First-principles data

* Ba3MgSb2O9 (P63/mmc): DFT-LDA calculated band gap 3.23 eV
* CdCr2S4 thiospinel, geometry: r2SCAN: G₀W₀@r2SCAN+U calculated band gap 2.36 eV; vs expt.: optical gap = 1.6 eV (spinel, 298 K)
* Cs2HgSe2 (Pbam): HSE06+D3 calculated band gap 2.87 eV; vs expt.: optical gap = 3.0 eV (at an unstated temperature, by diffuse reflectance, on a powder)
* monoclinic SrCrO4, geometry: r2SCAN: mTASK calculated band gap 3.56 eV; vs expt.: band gap = 2.44 eV (powder, UV-visible diffuse reflectance)
* antifluorite Mg2Sn: HSE06+D3 calculated band gap 0.30 eV; vs expt.: band gap = 0.21 eV (antifluorite, 298 K)
* MgTe2O5 (Pbcn): HSE06, corrected for spin-orbit coupling calculated band gap 3.36 eV
* TbN (Fm-3m): r2SCANh (remark: 4f levels left out) calculated band gap 0.84 eV
* B2 TlCl: r2SCAN+rVV10, corrected for spin-orbit coupling calculated band gap 1.76 eV; vs expt.: band gap = 3.2 eV (cubic)
* α-NaFeO2-type KBiSe2, after r2SCAN+rVV10 structural relaxation: QSGW calculated band gap 2.21 eV; vs expt.: band gap = 1.09 eV (powder, diffuse reflectance)
* SrZrO3 (Pnma), on the r2SCAN structure: G₀W₀@PBE calculated band gap 5.72 eV
* KB3O5 (P21/c): revTPSS calculated band gap 5.62 eV
* columbite CaNb2O6: r2SCANh calculated band gap 5.14 eV
* BaHgS2 (Pmc21), on the r2SCAN+rVV10 structure: evGW0 calculated band gap 2.37 eV
* Hg3AsS4Cl (P63mc), on the r2SCAN structure: mBJ calculated band gap 2.29 eV; vs expt.: optical gap = 2.41 eV (taken as an indirect gap, at room temperature, from a Tauc plot of absorption, on a single crystal)
* La3Te4 (I-43d): PBE0 calculated band gap 0.00 eV
* monoclinic NaSbS2 (C2/c), on the r2SCAN structure: DD-r2SCANH with spin-orbit coupling calculated band gap 1.79 eV; vs expt.: band gap = 1.73 eV (monoclinic, powder, 300 K, UV-Vis diffuse reflectance)
* Tl6SI4 (P4/mnc), on the r2SCAN+rVV10 structure: HLE17 calculated band gap 2.42 eV; vs expt.: band gap = 2.1 eV
* ZnSb2O6 (P42/mnm), geometry: r2SCAN: B3LYP calculated band gap 3.00 eV; vs expt.: optical gap = 3.38 eV (the weak onset of a forbidden direct transition, at an unstated temperature, from a Tauc plot, on a single crystal)
* SbSBr (Pnma), after r2SCAN+rVV10 structural relaxation: G₀W₀@r2SCAN calculated band gap 2.65 eV; vs expt.: band gap = 2.22 eV (SbSI type)
* ordered Ba0.6Sr0.4TiO3 (C2/m), geometry: r2SCAN: HSE06 with spin-orbit coupling calculated band gap 3.24 eV; vs expt.: Ba0.6Sr0.4TiO3 (alloy, Pm-3m): optical gap = 3.1 eV (ceramic, UV-vis absorption)
* Tb4GaSbS9 (Aea2), on the r2SCAN structure: HSE06 hybrid DFT (remark: 4f levels left out) calculated band gap 3.12 eV; vs expt.: band gap = 2.44 eV (orthorhombic)
* Hg7InS6Cl5 (P-1), after r2SCAN+rVV10 structural relaxation: G₀W₀@r2SCAN calculated band gap 2.80 eV; vs expt.: Hg7InS6Cl5 (triclinic): band gap = 2.54 eV
* cubic perovskite CsPbCl3, after r2SCAN+rVV10 structural relaxation: G₀W₀@r2SCAN calculated band gap 3.79 eV
* LuFe2O4 (R-3m): B3LYP calculated band gap 1.60 eV; vs expt.: band gap = 0.5 eV (optical spectroscopy)